compound	symmetry	functional	result	experimental value
TlVWCl6	P3m1	r²SCAN+U	maximum magnetic moment on an individual atom 2.43 μB; volume magnetization μ_0M 0.00 T; energy gain of the FM state over the most stable alternative spin configuration -201 meV per magnetic atom	-
Co3Si	Fm-3m	r2SCAN meta-GGA	maximum magnetic moment on an individual atom 1.81 μB; volume magnetization μ_0M 1.18 T; magnitude of the spin polarisation of the Fermi-level density of states 53 %; energy gain of the FM state over the most stable alternative spin configuration 132.6 meV per magnetic atom	-
Pb2FeVO6	P4mm	r²SCAN+U	maximum magnetic moment on an individual atom 3.76 μB; volume magnetization μ_0M 0.00 T; magnitude of the spin polarisation of the Fermi-level density of states 0.0 %; energy gain of the FM state over the most stable alternative spin configuration -154 meV per magnetic atom	-
SrCoSiO5	P-1	r²SCAN+U	maximum magnetic moment on an individual atom 2.24 μB; volume magnetization μ_0M 0.13 T; energy gain of the FM state over the most stable alternative spin configuration -9 meV per magnetic atom	-
CrBe2	P63/mmc	DFT (PBE)	maximum magnetic moment on an individual atom 1.58 μB; volume magnetization μ_0M 0.00 T; energy gain of the FM state over the most stable alternative spin configuration -33 meV per magnetic atom	-
BiNiO(AsO4)	P-1	r²SCAN+U	maximum magnetic moment on an individual atom 1.71 μB; volume magnetization μ_0M 0.00 T; energy gain of the FM state over the most stable alternative spin configuration -4 meV per magnetic atom	-
K3MnAs2	Ibam	r2SCAN meta-GGA	maximum magnetic moment on an individual atom 3.91 μB; volume magnetization μ_0M 0.24 T; magnitude of the spin polarisation of the Fermi-level density of states 100 %; energy gain of the FM state over the most stable alternative spin configuration 28 meV per magnetic atom	-
Mn3Br2Cl5	P-1	r²SCAN+rVV10	maximum magnetic moment on an individual atom 4.33 μB; volume magnetization μ_0M 0.00 T; energy gain of the FM state over the most stable alternative spin configuration -4 meV per magnetic atom	-
Li2MnTeO6	R-3	r2SCAN meta-GGA	maximum magnetic moment on an individual atom 2.48 μB; volume magnetization μ_0M 0.00 T; energy gain of the FM state over the most stable alternative spin configuration -4 meV per magnetic atom	-
Li4Fe3GaO8	R-3m	r²SCAN+U	maximum magnetic moment on an individual atom 4.00 μB; volume magnetization μ_0M 0.00 T; energy gain of the FM state over the most stable alternative spin configuration -3 meV per magnetic atom	-
CsMnF4	P-62m	r²SCAN+U	maximum magnetic moment on an individual atom 3.26 μB; volume magnetization μ_0M 0.00 T; energy gain of the FM state over the most stable alternative spin configuration -34 meV per magnetic atom	CsMnF4 (P4/n): ordered moment 4 μB (for Mn, 2.2 K, neutron powder diffraction)
Mn7O6F2	Imm2	r²SCAN+U	maximum magnetic moment on an individual atom 4.18 μB; volume magnetization μ_0M 0.29 T; energy gain of the FM state over the most stable alternative spin configuration -116 meV per magnetic atom	-
TlMoCl4	P-1	r²SCAN+rVV10	maximum magnetic moment on an individual atom 1.64 μB; volume magnetization μ_0M 0.00 T; energy gain of the FM state over the most stable alternative spin configuration -215.7 meV per magnetic atom	-
NiCr2O6	P42/mnm	r2SCAN meta-GGA	maximum magnetic moment on an individual atom 1.57 μB; volume magnetization μ_0M 0.56 T; magnitude of the spin polarisation of the Fermi-level density of states 100 %; energy gain of the FM state over the most stable alternative spin configuration 9 meV per magnetic atom	-
Cs5CuN2	Cmcm	r²SCAN+rVV10	maximum magnetic moment on an individual atom 0.38 μB; volume magnetization μ_0M 0.00 T; magnitude of the spin polarisation of the Fermi-level density of states 0.0 %; energy gain of the FM state over the most stable alternative spin configuration -10.1 meV per magnetic atom	-
Mg2Co12P7	P-6	r2SCAN meta-GGA	maximum magnetic moment on an individual atom 0.99 μB; volume magnetization μ_0M 0.20 T; magnitude of the spin polarisation of the Fermi-level density of states 26 %; energy gain of the FM state over the most stable alternative spin configuration 18 meV per magnetic atom	-